orthorhombic CuCrO₂ (#63) by TASK -> maximum local spin moment 3.011 μB [expt.: CuCrO2 (R-3m): ordered moment 2.8 μB (single crystal, for Cr, 5 K, neutron diffraction)]
delafossite CuGaO₂ (#166) by HSE12s -> mean atomic volume 10.8 Å³/atom [expt.: volume 11.32 Å³/atom (diffraction)]
HfTiMoCo (P4mm) by MACE-MPA-0 (machine-learned potential) -> mean atomic volume 15.9 Å³/atom
rhombohedral Y₂LuAlO₆ (#148), biaxially strained by -2% in the (101̄0) plane by DFT (PBEsol) -> minimum optical phonon frequency ω_min at the Γ point (imaginary modes negative) 138.2 cm-1, orientationally averaged electronic relative permittivity εr,∞ 4.385, static refractive index n(0) averaged over directions 2.094
Ti2Pt2PbSi (P-4m2) by DFT (PBEsol) -> mean atomic volume 18.4 Å³/atom
BaCuIn3 (I-4m2) by DFT (r2SCAN) -> mean atomic volume 27.1 Å³/atom
cubic IrRhZnAl (#216), biaxially strained by -1.6% in the (110) plane by DFT (r2SCAN) -> computed band gap Eg 0.00 eV
CuAuZnPbSe4 (I-4) by PET-MAD-S 1.6 (machine-learned potential) (remark: without LO-TO splitting) -> highest optical phonon frequency at Γ 202 cm-1
monoclinic Ba₅Te₃SSe (#8) by hybrid DFT (HSE06) -> calculated density 4.909 g/cc, average nearest-neighbor distance ⟨dNN⟩ 3.353 Å, unit-cell edge length a 16.08 Å, unit-cell parameter b 4.812 Å, unit-cell edge length c 11.85 Å, β (conventional cell) 119.5 degrees
hcp Al (P63/mmc), +2.4% shear strain between [1-100] and [0001] by EAM (force field) (remark: without LO-TO splitting) -> highest optical phonon frequency at Γ 290 cm-1
triclinic Ag₂Al₂Se₂TeS (#1) by hybrid DFT (HSE06) -> computed band gap Eg 2.33 eV
IrPt4 (I4/m) by hybrid DFT (HSE06) (remark: without LO-TO splitting) -> highest optical phonon frequency at Γ 179 cm-1